With DFT-PBE, we obtain for MgCoO$_2$ (space group Cm) (remark: not the ground state) a mean distance d$_{avg}$ of the 4 nearest atoms from the Co site of 1.991 angstrom.
With DFT (LDA), we obtain for Al2NP (space group P3m1) (at 15 GPa) a volume of 13.2 Å³ per atom.
Calculations on Pb$_6$SSe$_2$Te$_3$ (space group C2/m) with LAK yield a calculated electronic band gap of 1.17 eV.
Calculations on CoNiGeSi (space group Pmc2$_1$) (+3% axial strain in the [100] direction) with DFT-PBE yield a lattice parameter along the a axis of 3.370 angstrom, a unit cell dimension b of 5.846 angstrom, a lattice constant c of 5.205 angstrom, a density ρ of 7.071 g/cc, a mean nearest-neighbour (NN) spacing of 2.309 angstrom and a smallest first-neighbour distance of nickel of 2.292 angstrom.
Calculations on Mg3Zn2S5 (space group Immm) with DFT-PBE yield a calculated lowest direct bandgap of 1.375 eV.
In experiments on MoSe1.5Te0.5 (alloy, P63/mmc), the optical gap is 1.42 eV (1 layer, photoluminescence peak). Calculations on ordered MoSe$_{1.5}$Te$_{0.5}$ (space group P3m1) (-0.8% (0001) biaxial strain) with GLLB-SC yield a calculated lowest direct bandgap of 1.463 eV.
Calculations on a sheet of NbSe2 with DFT-PBE yield a lattice parameter along the a axis of 3.474 angstrom, a mean nearest-neighbour (NN) spacing of 2.615 angstrom, a thickness excluding van der Waals radii of 3.356 angstrom, a smallest first-neighbour distance of niobium of 2.615 angstrom and a longest center-to-vertex distance in the Nb coordination polyhedron of 2.615 angstrom.
Calculations on Zr3Mg (space group Pm-3m) with DFT-PBE yield a volume of 22.4 Å³ per atom.
With DFT-PBEsol, we obtain for Ta$_4$Al$_3$Ru (space group Im$\bar{3}$m) (constrained to the Sc$_4$Al$_3$Ru lattice) a N(E) within ~0.2 eV of E$_F$ of 1.138 states/eV per atom, an elastic tensor component C$_{11}$ of 51.20 GPa, an elastic tensor component C$_{12}$ of 142.1 GPa and an elastic tensor component C$_{44}$ of 17.99 GPa.
Measurements on BN (hexagonal (h-BN), P63/mmc) find a smallest direct gap of 6.45 eV (film, doped, 300 K, photocurrent excitation spectroscopy). With DFT-PBE, we obtain for h-BN (+2.4% strain along [11$\bar{2}$0], no Poisson relaxation) a calculated lowest direct bandgap of 3.351 eV.
With DFT-r2SCAN, we obtain for InGaAsSb (space group P3m1) a wavenumber of the lowest-lying optical phonon at the Brillouin zone centre (negative if imaginary) of 42.35 cm-1.
Calculations on ordered WGe$_{0.5}$Si$_{1.5}$ (space group Amm2) (+1% axial strain in the [100] direction) with DFT-PBE (remark: doubtful: the k-mesh, or the interpolation on it, may be too coarse) yield a N(E) within ~0.2 eV of E$_F$ of 0.126 states/eV per atom.
Calculations on L10 NiFe (under biaxial strain of +1.5% in the (001) plane, other dimensions fixed) with EAM (force field) yield an energy difference ΔE with respect to the unstrained lattice of 4.467 meV atom⁻¹ and an average in-plane normal stress (+ tensile, − compressive) of 4.093 GPa.
Calculations on Li3YBr6 (space group Fm-3m) with MACE-MPA-0 (machine-learned potential) yield an E$_f$ of -1.55 eV atom⁻¹.
Calculations on HfSnSe$_4$ (space group P$\bar{3}$m1) (-1.6% (0001) biaxial strain) with PBE+D3(BJ) yield a calculated lowest direct bandgap of 0.855 eV.
Experimentally, unstrained BaF2 (fluorite, Fm-3m) has a band gap of 10.59 eV (low temperature). With GW (G₀W₀@PBE), we obtain for BaF$_2$ (space group Fm$\bar{3}$m) (constrained to the SrF$_2$ lattice) a calculated electronic band gap of 10.13 eV.
Calculations on SD-Li$_2$PNO$_2$ (under biaxial strain of +3% in the (010) plane, other dimensions fixed) with DFT-PBEsol yield a m$_e$* of 0.58 m0.
Calculations on SnGe$_2$Si$_3$N$_8$ (space group Pm) (-2.4% (010) biaxial strain) with DFT-r2SCAN yield an energy difference ΔE with respect to the unstrained lattice of 17.25 meV atom⁻¹ and an average in-plane normal stress (+ tensile, − compressive) of -9.780 GPa.
With DFT (LDA), we obtain for CoNiSi$_4$ (space group R$\bar{3}$m) (under biaxial strain of +2% in the (0001) plane, other dimensions fixed) a N(E) within ~0.2 eV of E$_F$ of 0.204 states/eV per atom, an energy difference ΔE with respect to the unstrained lattice of 13.49 meV atom⁻¹ and an average in-plane normal stress (+ tensile, − compressive) of 8.216 GPa.
Calculations on CoPdGe$_2$ (space group Pmn2$_1$) (+3% axial strain in the [100] direction) with DFT-PBEsol yield a volume of 14.3 Å³ per atom.
With PW91, we obtain for VGe$_3$ (space group Pm$\bar{3}$n) an E$_f$ of 0.22 eV atom⁻¹.
Measurements on Li2O (Fm-3m) find a volume of 8.18 Å³/atom (diffraction). Calculations on Li$_2$O (space group Fm$\bar{3}$m) with DFT-PBE yield a volume of 8.3 Å³ per atom.
With GFN1-xTB (tight binding), we obtain for Chevrel-phase Mo$_6$InSe$_8$ (+2% (0001) biaxial strain) a volume of 20.5 Å³ per atom.
Calculations on HfZrTiGeO$_8$ (space group I$\bar{4}$) (-0.75% axial strain in the [001] direction) with PET-MAD-S 1.6 (machine-learned potential) yield a volume of 10.5 Å³ per atom.
Calculations on In$_2$Ga$_2$SSe$_3$ (space group P3m1) (-1% (0001) biaxial strain) with DFT-HSE06 yield a calculated electronic band gap of 1.58 eV.
Calculations on ScAl$_5$N$_6$ (space group R32) with revPBE yield an E$_f$ of -1.19 eV atom⁻¹.
With DFT-PBEsol, we obtain for ordered Hf$_{0.25}$Ti$_{0.75}$O$_2$ (space group Cmmm) (under biaxial strain of +1% in the (001) plane, other dimensions fixed) an energy difference ΔE with respect to the unstrained lattice of 2.755 meV atom⁻¹ and an average in-plane normal stress (+ tensile, − compressive) of 4.446 GPa.
As measured, unstrained WO3 (P21/c) has a volume of 13.24 Å³/atom (diffraction). With BLYP, we obtain for ReO3-type WO$_3$ (-1.5% (001) biaxial strain) a volume of 14.1 Å³ per atom.
In the lab, MnSe2 (cubic, Pa-3) shows an ordered moment of 5 μB (for Mn, 4.2 K). With DFT (LDA), we obtain for MnSe$_2$ (space group Pa$\bar{3}$) a N(E) within ~0.4 eV of E$_F$ of 0.827 states/eV per atom, a spin polarisation in the vicinity of the Fermi level of -87.73 % and a maximum spin magnetic moment on a single atom of 1.107 Bohr magnetons.
Calculations on ordered KCl$_{0.5}$Br$_{0.5}$ (space group P4mm) with DFT-PBE yield a density ρ of 2.656 g/cc, a mean nearest-neighbour (NN) spacing of 3.386 angstrom, a lattice parameter along the a axis of 3.925 angstrom, a lattice constant c of 23.56 angstrom and an average distance from the K site to its first coordination shell of 3.575 angstrom.
Calculations on ordered NiGe$_{0.5}$Si$_{0.5}$ (space group Pmc2$_1$) with DFT-r2SCAN yield a volume of 12.6 Å³ per atom.
With DFT-PBEsol, we obtain for TaHf3Si3Ge (space group Pm) a density ρ of 10.99 g/cc, a mean nearest-neighbour (NN) spacing of 2.560 angstrom, a lattice parameter along the a axis of 5.161 angstrom, a unit cell dimension b of 3.773 angstrom, a lattice constant c of 6.776 angstrom and a conventional-cell β of 90.62 °.